Calculated properties

When ordered GaP0.5Sb0.5 [R-3m] is calculated with PW91, the calculated energy band gap is 0.00 eV.
We ran PBE+D3(BJ) on ZnSiN2 [P3m1] and found that its ΔEf is -0.58 eV per atom.
We ran PBEsol on Pb [Fm-3m] and found that its volume per atom is 30.1 Å³ per atom. In the lab, it shows a volume of 30.32 Å³/atom (diffraction).
We ran LDA on Rb4I3F [Pm-3m] and found that its volume per atom is 41.4 Å³ per atom.
We ran PET-OMAD-S (machine-learned potential) on CsBi [P4/mmm] and found that its shear modulus (VRH average) is 18.24 GPa, its Hill Young's modulus EH is 43.07 GPa, its single-crystal elastic constant C11 is 50.80 GPa, its single-crystal elastic constant C12 is 3.33 GPa, its single-crystal elastic constant C13 is 9.77 GPa and its single-crystal elastic constant C33 is 56.16 GPa.
When zinc-blende InP (-1.5% [001] uniaxial strain) is calculated with PBEsol, the CBM effective mass is 0.05 m_0. Experimentally, unstrained InP (F-43m) has an electron mass of 0.077 m_e (conductivity).
We ran PBEsol on LaIn3 [Pm-3m] (+4.5% [110] uniaxial strain) and found that its volume per atom is 26.6 Å³ per atom.
We ran PBEsol on YGaN2 [P3m1] (-1% biaxial strain in the (0001) plane) and found that its volume per atom is 14.5 Å³ per atom.
When 1T-SnS2 (biaxial ε∥ = +1%, (0001) plane) is calculated with PBE+D3(BJ), the lowest optical phonon frequency at Γ (imaginary shown as negative) is 197.2 cm⁻¹.
We ran PET-OMAD-S (machine-learned potential) on ordered Zn0.5Cd0.5Te [P-4m2] and found that its shear modulus (VRH average) is 18.10 GPa, its Hill Young's modulus EH is 47.55 GPa, its highest Γ-point phonon frequency of the simulation cell is 173.5 cm⁻¹, its mixing energy relative to CdTe and ZnTe in the F-43m structure is 10.37 meV per atom, its Poisson's ratio (Hill) is 0.313 and its aggregate compressional wave velocity VP is 3.389 km s⁻¹.
We ran PBEsol on rhombohedral Bi [R-3m] (at 1 GPa) (remark: doubtful) and found that its D(E) averaged from about 0.2 eV below to about 0.2 eV above EF is 0.065 states/eV per atom.
We ran PET-OMat-S (machine-learned potential) on B1 LuS (biaxial ε∥ = +1.5%, (001) plane) and found that its volume per atom is 20.0 Å³ per atom. Measurements on unstrained LuS (Fm-3m) find a volume of 18.82 Å³/atom (diffraction).
We ran PBEsol on tetragonal perovskite PbTiO3 (biaxial ε∥ = -1%, (001) plane) and found that its volume per atom is 12.9 Å³ per atom. When unstrained PbTiO3 (P4mm) is measured, the volume is 12.63 Å³/atom (diffraction).
We ran MACE-MPA-0 (machine-learned potential) on rock-salt BaS [Fm-3m] (pressure: 4 GPa) and found that its volume per atom is 31.2 Å³ per atom. As measured, BaS (Fm-3m) at ambient pressure has a volume of 32.58 Å³/atom (diffraction).
We ran PBE on RuCuAl2 [P4/mmm] (remark: doubtful: it includes the strain energy of another functional's geometry) and found that its ΔEf is -0.49 eV per atom.
When gamma-TiAl [P4/mmm] (-1.5% biaxial strain in the (001) plane) is calculated with r2SCAN (remark: without LO-TO splitting), the highest-frequency Γ mode without LO–TO splitting is 313 cm⁻¹.
We ran PBEsol on alpha-KHF2 [I4/mcm] (remark: doubtful) and found that its directionally averaged hole effective mass (harmonic mean) is 4.576 m_0.
When TaRhW2 [P4/mmm] is calculated with r2SCAN, the D(E) averaged from about 0.2 eV below to about 0.2 eV above EF is 0.884 states/eV per atom, the average vF is 4.207 10⁵ m/s, the intraband plasma frequency ωp (isotropic average) is 6.134 eV, the ωp (basal plane) is 6.450 eV, the ħω_p,c is 5.448 eV and the product of resistivity and electron mean free path, averaged over directions is 7.261 10⁻¹⁶ Ω m².
We ran PBE on Ta [Im-3m] (biaxial ε∥ = -0.5%, (001) plane) and found that its D(E) averaged from about 0.2 eV below to about 0.2 eV above EF is 1.347 states/eV per atom, its average vF is 5.891 10⁵ m/s, its intraband plasma frequency ωp (isotropic average) is 8.761 eV, its ωp (basal plane) is 8.810 eV, its ħω_p,c is 8.662 eV and its product of resistivity and electron mean free path, averaged over directions is 4.271 10⁻¹⁶ Ω m². As measured, unstrained Ta (Im-3m) has a plasma energy of 7.2 eV (295 K, Drude fit) and a plasma energy of 6.2 eV.
When CuAl3 [I4/mmm] is calculated with r2SCAN, the volume per atom is 14.7 Å³ per atom.
We ran MACE-MPA-0 (machine-learned potential) on ordered In0.5Al0.5N [R3m] and found that its volume per atom is 13.1 Å³ per atom.
We ran r2SCAN on CuCd [P4/mmm] (using the PdCd cell parameters) and found that its ⟨dNN⟩ is 2.833 Å and its average distance from the Cu site to its 12 nearest neighbors is 2.902 Å.
When rock-salt PbSe [Fm-3m] (pressure: 4 GPa) is calculated with B3PW91, the calculated minimum vertical band gap is 0.883 eV. In the lab, PbSe (rocksalt, Fm-3m) at ambient pressure shows a smallest direct gap of 0.29 eV (300 K, direct).
When Zr2HfN3 [P-3m1] is calculated with MACE-MPA-0 (machine-learned potential), the shear modulus (VRH average) is 129.3 GPa, the Hill Young's modulus EH is 332.5 GPa, the single-crystal elastic constant C11 is 422.8 GPa, the single-crystal elastic constant C12 is 163.7 GPa, the single-crystal elastic constant C13 is 189.6 GPa and the single-crystal elastic constant C33 is 396.4 GPa.